La2FeHgO6 (R3), R3 order with 43% unlike pairs by r2SCAN (remark: doubtful: the cells may be in different spin or electronic states, so their differences needn't come from the stated change) → net spin moment 0.20 Bohr magnetons per atom
YSc2Pd3 (P4/mmm), at 2.5 GPa by AM05 → density of electronic states g(E) within roughly 0.2 eV on either side of the Fermi level 0.679 states/eV per atom
Cu3Ga3SeS5 (P31m, No. 157) by PBEsol → E_f -0.43 eV per atom
Ga2TeSe2 (P1) by HSEsol → calculated min. direct gap 1.922 eV
Fe2TaB4 (Immm, No. 71) by PET-OMat-S (machine-learned potential) → E_f -0.50 eV per atom
Ni3Pt3Ge4 (Cm, No. 8) by AM05 → density of electronic states g(E) within roughly 0.2 eV on either side of the Fermi level 0.436 states/eV per atom
Ge2BiNbO6 (R3) by r2SCAN+rVV10 → electron effective mass m* 2.00 m0
RhNiTi4 (P4/mmm, No. 123) by SevenNet-0 (machine-learned potential) → frequency of the lowest Γ-point optical mode (negative values denote imaginary frequencies) 72.04 cm-1
VW2MoSe8 (Imm2) by rev-vdW-DF2 → E_f -0.62 eV per atom
HgSbAs (P3m1, No. 156) by PBEsol → lattice parameter a 3.970 Å, c-axis length 5.483 Å, D_calc 8.812 g cm⁻³, mean distance to the closest neighbouring atom 2.824 Å
CoTlF3 (P4/mmm, No. 123) by r2SCAN → density of electronic states g(E) within roughly 0.4 eV on either side of the Fermi level 0.721 states/eV per atom, highest spin magnetic moment among all atomic sites 2.738 μ_B
C18H14O2S2 (P-1, No. 2), pressure: 4 GPa by PBEsol+D3(BJ) (remark: doubtful) → directional harmonic mean hole mass ⟨1/mh*⟩⁻¹ 1.245 m0
ordered CdS0.5Se0.25Te0.25 (P-4m2, No. 115) by HLE17 → electron effective mass m* 0.16 m0
ZrCu (Pm-3m, No. 221) by WC → volume 16.8 Å³/atom
K2NaGeOF5 (I4mm), +2.25% biaxial strain in the (110) plane, other dimensions held by MACE-MPA-0+D3(BJ) (machine-learned potential) → strain energy per atom 4.107 meV atom⁻¹, half-trace of the in-plane stress tensor (compression negative) 1.891 GPa
Cd2Zn2S3Se (R3m) by PBEsol → volume 22.8 Å³/atom
CaGaNO (Pca21) by PBEsol → calculated min. direct gap 1.902 eV
NiFe4Ti5 (P4/mmm, No. 123) by r2SCAN+rVV10 → E_f -0.25 eV per atom
GaMg2 (C2/m, No. 12) by r2SCAN → D_calc 3.259 g cm⁻³, mean distance to the closest neighbouring atom 2.856 Å, lattice parameter a 11.72 Å, lattice parameter b 3.163 Å, c-axis length 6.810 Å, interaxial angle β in the conventional cell 107.2 °; vs observed: GaMg2 (P-62c): density 3.25 g/cm³ (single crystal, X-ray density)
Pt3Co (P4/mmm, No. 123) by rSCAN → longitudinal sound velocity vl (polycrystalline) 4.482 km s⁻¹, transverse acoustic velocity vT in polycrystalline form 2.248 km s⁻¹, θD^el 309.0 K
Pt6TiNb (P4/mmm, No. 123) by MVS → density of electronic states g(E) within roughly 0.2 eV on either side of the Fermi level 1.136 states/eV per atom
AgAlO2 (Pna21) by PBEsol → directional harmonic mean hole mass ⟨1/mh*⟩⁻¹ 2.487 m0
Ruddlesden-Popper strontium orthotitanate (I4/mmm, No. 139), +4.5% [110] uniaxial strain by GW (G₀W₀@PBEsol) → calculated band-gap energy 3.75 eV; vs observed: unstrained Sr2TiO4 (I4/mmm): band gap 3.5 eV (powder, UV-Vis against BaSO4)
Ga2CuInO4 (P-6m2, No. 187) by AM05 → calculated band-gap energy 0.00 eV